Simulation summary

- Cu3Nb2O8 in #2: r2SCAN+U calculated band gap 1.82 eV; vs lab value: Cu3Nb2O8 (P-1): band gap 2.5 eV (film, 145 nm, 295 K, UV-vis absorption edge)
- Co3As2O6 in #55: r2SCAN+U calculated band gap 3.47 eV
- SrY2Ga2O7 in #139, start: r²SCAN: GW (G0W0@r2SCAN) calculated band gap 3.72 eV
- Ti6AlC4 in #63: DFT-HSE06 calculated band gap 0.00 eV